Simulation summary

tetragonal IrLaCa2Ba (space group P4/mmm, No. 123); r²SCAN; shear modulus of elasticity: 17.8 GPa; tensile modulus: 45.4 GPa; Poisson ratio (ν): 0.27; ρ: 4.84 g/cc; inverse volume compressibility: 32.4 GPa; universal elastic anisotropy (A_U): 0.89
tetragonal GaCoTi2 (space group P4/mmm, No. 123); r²SCAN; shear modulus of elasticity: 69.6 GPa; tensile modulus: 180 GPa; Poisson ratio (ν): 0.29; ρ: 6.40 g/cc; inverse volume compressibility: 144 GPa; universal elastic anisotropy (A_U): 1.3
Ti3WRh2 (space group P4/mmm); r²SCAN; shear modulus of elasticity: 69.9 GPa; tensile modulus: 188 GPa; Poisson ratio (ν): 0.35; ρ: 9.77 g/cc; inverse volume compressibility: 204 GPa; universal elastic anisotropy (A_U): 0.41
monoclinic CeAsO3 (space group P2_1/m, No. 11); r2SCAN+U; shear modulus of elasticity: 39.1 GPa; tensile modulus: 105 GPa; Poisson ratio (ν): 0.34; ρ: 6.30 g/cc; inverse volume compressibility: 107 GPa; universal elastic anisotropy (A_U): 3.1
tetragonal BiGaCoLa2 (space group P4/mmm, No. 123); r2SCAN+rVV10; shear modulus of elasticity: 29.4 GPa; tensile modulus: 77.0 GPa; Poisson ratio (ν): 0.31; ρ: 7.95 g/cc; inverse volume compressibility: 65.2 GPa; universal elastic anisotropy (A_U): 1.8
eta-Co3Mo3N; r²SCAN; shear modulus of elasticity: 106 GPa; tensile modulus: 280 GPa; Poisson ratio (ν): 0.32; ρ: 9.52 g/cc; inverse volume compressibility: 257 GPa; universal elastic anisotropy (A_U): 0.06 [expt.: bulk modulus 350 GPa (powder, X-ray diffraction in a diamond anvil cell)]
monoclinic NiVP2O8 (space group P2_1/m, No. 11); r2SCAN+U; shear modulus of elasticity: 57.6 GPa; tensile modulus: 137 GPa; Poisson ratio (ν): 0.19; ρ: 3.73 g/cc; inverse volume compressibility: 70.2 GPa; universal elastic anisotropy (A_U): 0.30
orthorhombic Lu6Ba4O13 (space group Iba2, No. 45); r²SCAN; shear modulus of elasticity: 56.4 GPa; tensile modulus: 144 GPa; Poisson ratio (ν): 0.28; ρ: 7.88 g/cc; inverse volume compressibility: 107 GPa; universal elastic anisotropy (A_U): 0.04
orthorhombic Al4RhCoY2 (space group Amm2, No. 38); r²SCAN; shear modulus of elasticity: 48.5 GPa; tensile modulus: 124 GPa; Poisson ratio (ν): 0.28; ρ: 5.09 g/cc; inverse volume compressibility: 92.0 GPa; universal elastic anisotropy (A_U): 0.87
monoclinic C14H12CuN6NiO2 (space group C2/c, No. 15); r2SCAN+rVV10; shear modulus of elasticity: 11.6 GPa; tensile modulus: 30.5 GPa; Poisson ratio (ν): 0.32; ρ: 1.89 g/cc; inverse volume compressibility: 15.6 GPa; universal elastic anisotropy (A_U): 13
Nb3Co2Si (space group Fd-3m); r²SCAN; shear modulus of elasticity: 61.3 GPa; tensile modulus: 167 GPa; Poisson ratio (ν): 0.36; ρ: 8.16 g/cc; inverse volume compressibility: 203 GPa; universal elastic anisotropy (A_U): 0.11
tetragonal RuWV2 (space group P4/mmm, No. 123); r²SCAN; shear modulus of elasticity: 115 GPa; tensile modulus: 301 GPa; Poisson ratio (ν): 0.31; ρ: 11.6 g/cc; inverse volume compressibility: 268 GPa; universal elastic anisotropy (A_U): 0.26
tetragonal ordered Hf3In0.5Al0.5 (space group P4/mmm, No. 123); r²SCAN; shear modulus of elasticity: 67.3 GPa; tensile modulus: 168 GPa; Poisson ratio (ν): 0.25; ρ: 12.1 g/cc; inverse volume compressibility: 111 GPa; universal elastic anisotropy (A_U): 0.54
Sr2AlRuO6 (space group Fm-3m); r²SCAN; shear modulus of elasticity: 115 GPa; tensile modulus: 287 GPa; Poisson ratio (ν): 0.24; ρ: 5.82 g/cc; inverse volume compressibility: 186 GPa; universal elastic anisotropy (A_U): 0.04
monoclinic PdCaSi (space group P2_1/c, No. 14); r²SCAN; shear modulus of elasticity: 35.2 GPa; tensile modulus: 89.9 GPa; Poisson ratio (ν): 0.28; ρ: 4.93 g/cc; inverse volume compressibility: 64.8 GPa; universal elastic anisotropy (A_U): 0.80
cubic InKCs2Cl6 (space group Fm-3m, No. 225); r2SCAN+rVV10; shear modulus of elasticity: 10.3 GPa; tensile modulus: 26.7 GPa; Poisson ratio (ν): 0.30; ρ: 3.28 g/cc; inverse volume compressibility: 22.5 GPa; universal elastic anisotropy (A_U): 2.3
hexagonal Ga2Ir3Sr (space group P6/mmm, No. 191); r²SCAN; shear modulus of elasticity: 82.9 GPa; tensile modulus: 213 GPa; Poisson ratio (ν): 0.29; ρ: 12.6 g/cc; inverse volume compressibility: 164 GPa; universal elastic anisotropy (A_U): 0.04
tetragonal PtNiTa2 (space group P4mm, No. 99); r²SCAN; shear modulus of elasticity: 92.7 GPa; tensile modulus: 246 GPa; Poisson ratio (ν): 0.33; ρ: 16.5 g/cc; inverse volume compressibility: 240 GPa; universal elastic anisotropy (A_U): 0.75
cubic BiSr3P (space group Pm-3m, No. 221); r2SCAN+rVV10; shear modulus of elasticity: 24.9 GPa; tensile modulus: 60.0 GPa; Poisson ratio (ν): 0.21; ρ: 4.44 g/cc; inverse volume compressibility: 34.0 GPa; universal elastic anisotropy (A_U): 1.1
SrGa2S4 (space group Cccm); r²SCAN; shear modulus of elasticity: 24.3 GPa; tensile modulus: 60.5 GPa; Poisson ratio (ν): 0.24; ρ: 3.53 g/cc; inverse volume compressibility: 37.7 GPa; universal elastic anisotropy (A_U): 0.55
tetragonal Ga4Ti2Lu (space group I4/mmm, No. 139); r²SCAN; shear modulus of elasticity: 65.4 GPa; tensile modulus: 163 GPa; Poisson ratio (ν): 0.24; ρ: 7.56 g/cc; inverse volume compressibility: 105 GPa; universal elastic anisotropy (A_U): 0.36
La3PdGa3Ge2 (space group P-62m); r²SCAN; shear modulus of elasticity: 30.8 GPa; tensile modulus: 81.1 GPa; Poisson ratio (ν): 0.32; ρ: 7.11 g/cc; inverse volume compressibility: 72.1 GPa; universal elastic anisotropy (A_U): 2.9
C6H16F2N4O2 (space group P1); r2SCAN+rVV10; shear modulus of elasticity: 6.7 GPa; tensile modulus: 18.2 GPa; Poisson ratio (ν): 0.37; ρ: 1.53 g/cc; inverse volume compressibility: 21.5 GPa; universal elastic anisotropy (A_U): 6.7
warwickite-type MgFeO4B; r2SCAN+U; shear modulus of elasticity: 76.0 GPa; tensile modulus: 196 GPa; Poisson ratio (ν): 0.29; ρ: 3.81 g/cc; inverse volume compressibility: 155 GPa; universal elastic anisotropy (A_U): 0.61
orthorhombic SnTi3C (space group Cmcm, No. 63); r²SCAN; shear modulus of elasticity: 86.5 GPa; tensile modulus: 215 GPa; Poisson ratio (ν): 0.24; ρ: 5.91 g/cc; inverse volume compressibility: 136 GPa; universal elastic anisotropy (A_U): 0.51
rhombohedral BeTe (space group R-3m, No. 166); r2SCAN+rVV10; shear modulus of elasticity: 18.6 GPa; tensile modulus: 46.0 GPa; Poisson ratio (ν): 0.24; ρ: 4.82 g/cc; inverse volume compressibility: 22.4 GPa; universal elastic anisotropy (A_U): 6.2 [expt.: BeTe (F-43m): bulk modulus 66.8 GPa; BeTe (zincblende, F-43m): density 5.09 g/cm³ (calculated (X-ray) density)]
monoclinic GaCo (space group C2/m, No. 12); r²SCAN; shear modulus of elasticity: 71.2 GPa; tensile modulus: 185 GPa; Poisson ratio (ν): 0.30; ρ: 8.94 g/cc; inverse volume compressibility: 154 GPa; universal elastic anisotropy (A_U): 1.4
tetragonal TmTe2 (space group P4/nmm, No. 129); r2SCAN+rVV10; shear modulus of elasticity: 28.1 GPa; tensile modulus: 74.2 GPa; Poisson ratio (ν): 0.32; ρ: 8.39 g/cc; inverse volume compressibility: 67.8 GPa; universal elastic anisotropy (A_U): 0.84
orthorhombic ordered Sr0.5Ca0.5PtSn2 (space group Amm2, No. 38); r²SCAN; shear modulus of elasticity: 27.2 GPa; tensile modulus: 71.6 GPa; Poisson ratio (ν): 0.32; ρ: 8.54 g/cc; inverse volume compressibility: 61.4 GPa; universal elastic anisotropy (A_U): 1.3
cubic NaI (space group Fm-3m, No. 225); r2SCAN+rVV10; shear modulus of elasticity: 11.0 GPa; tensile modulus: 27.7 GPa; Poisson ratio (ν): 0.26; ρ: 3.80 g/cc; inverse volume compressibility: 18.9 GPa; universal elastic anisotropy (A_U): 0.57 [expt.: shear modulus 8.5 GPa (cubic, polycrystal, 293 K), Young's modulus 22 GPa, Poisson's ratio 0.272 (NaCl structure, polycrystal, 298 K, Voigt-Reuss-Hill average of single-crystal constants, from single-crystal elastic constants), density 3.67 g/cm³ (nominal density), bulk modulus 14.9 GPa (single crystal, 298 K, from measured single-crystal elastic constants)]
tetragonal Al5NiSc (space group P4/mmm, No. 123); r²SCAN; shear modulus of elasticity: 77.0 GPa; tensile modulus: 186 GPa; Poisson ratio (ν): 0.21; ρ: 3.52 g/cc; inverse volume compressibility: 106 GPa; universal elastic anisotropy (A_U): 0.16
Ni3Rh3Ir2 (space group C2/m); r²SCAN; shear modulus of elasticity: 130 GPa; tensile modulus: 336 GPa; Poisson ratio (ν): 0.29; ρ: 14.1 g/cc; inverse volume compressibility: 265 GPa; universal elastic anisotropy (A_U): 0.48